Simulation summary

[CHGNet 0.3.0 (machine-learned potential)] A15 V₃Pt, +0.8% biaxial strain in the (001) plane (remark: without LO-TO splitting): highest optical phonon frequency at Γ = 174 cm-1
[DFT-PBEsol] Zr₂WMo₃N₆ in P312 (remark: without LO-TO splitting): highest optical phonon frequency at Γ = 608 cm-1
[PET-MAD-S 1.6 (machine-learned potential)] La₂In₃Ge in Pmm2 (remark: without LO-TO splitting): highest optical phonon frequency at Γ = 199 cm-1
[DFT-r2SCAN] ordered InP₀.₇₅Sb₀.₂₅ in Amm2, +0.75% biaxial strain in the (100) plane (remark: without LO-TO splitting): highest optical phonon frequency at Γ = 303 cm-1
[DFT-HSE06] RhCu₂Ga in P4/mmm, +3% uniaxial strain along [110] (remark: without LO-TO splitting): highest optical phonon frequency at Γ = 236 cm-1
[r²SCAN+D3(BJ)] CdI2-type HfS₂, +1.2% uniaxial strain along [1-100] (remark: without LO-TO splitting): highest optical phonon frequency at Γ = 336 cm-1 [experiment: unstrained HfS2 (1T, P-3m1): highest zone-centre phonon 337.4 cm⁻¹ (single crystal, 300 K, Raman scattering)]
[DFT-PBEsol] CuLi in Pm-3m, on the lattice of PdLi (remark: without LO-TO splitting): highest optical phonon frequency at Γ = 374 cm-1
[DFT-r2SCAN] CdGeP2 in I-42d, on the lattice of CdGeAs2 (remark: without LO-TO splitting): highest optical phonon frequency at Γ = 319 cm-1
[DFT-r2SCAN] MgHfFe₄ in F-43m (remark: without LO-TO splitting): highest optical phonon frequency at Γ = 309 cm-1
[PET-OMat-S (machine-learned potential)] TiNi₂Ga in P4/mmm (remark: without LO-TO splitting): highest optical phonon frequency at Γ = 282 cm-1
[DFT-HSE06] MgTiTeO₆ in P312 (remark: without LO-TO splitting): highest optical phonon frequency at Γ = 714 cm-1
[DFT-PBEsol] Y₂ZnAlC in P4/mmm (remark: without LO-TO splitting): highest optical phonon frequency at Γ = 835 cm-1
[DFT-r2SCAN] La₂ZnPdO₆ in R-3 (remark: without LO-TO splitting): highest optical phonon frequency at Γ = 634 cm-1
[HISS] Sc2ZrGaC in P4/mmm, on the lattice of Sc2TiGaC (remark: without LO-TO splitting): highest optical phonon frequency at Γ = 820 cm-1
[DFT-PBEsol] pyrite-type MgO₂, -1.5% biaxial strain in the (001) plane, other dimensions held (remark: without LO-TO splitting): highest optical phonon frequency at Γ = 922 cm-1
[DFT-PBEsol] MgCuAl in Imma, at 15 GPa (remark: without LO-TO splitting): highest optical phonon frequency at Γ = 535 cm-1
[DFT (LDA)] cubic InP in F-43m (remark: without LO-TO splitting): highest optical phonon frequency at Γ = 303 cm-1 [experiment: highest zone-centre phonon 306.9 cm⁻¹ (zinc blende (B3), confocal micro-Raman)]
[PBEsol+D3] Cs₃SO₄H in P-43m (remark: without LO-TO splitting): highest optical phonon frequency at Γ = 1035 cm-1
[BEEF-vdW] CsKAsH in P3m1 (remark: without LO-TO splitting): highest optical phonon frequency at Γ = 1883 cm-1
[DFT-HSE06] cubic Si₃N₄, +3% biaxial strain in the (111) plane, other dimensions held (remark: without LO-TO splitting): highest optical phonon frequency at Γ = 925 cm-1 [experiment: unstrained Si3N4 (P63/m): highest zone-centre phonon 1047 cm⁻¹ (Raman)]
[HSEsol] Ca2SF2 in P-3m1 (remark: without LO-TO splitting): highest optical phonon frequency at Γ = 336 cm-1
[HSE06+D3] IrSF in P3m1, at 4 GPa (remark: without LO-TO splitting): highest optical phonon frequency at Γ = 481 cm-1
[DFT-PBEsol] WTiRu₂C₄ in Pmm2 (remark: without LO-TO splitting): highest optical phonon frequency at Γ = 712 cm-1
[DFT-r2SCAN] TiNiCuSi₂ in I-4m2 (remark: without LO-TO splitting): highest optical phonon frequency at Γ = 565 cm-1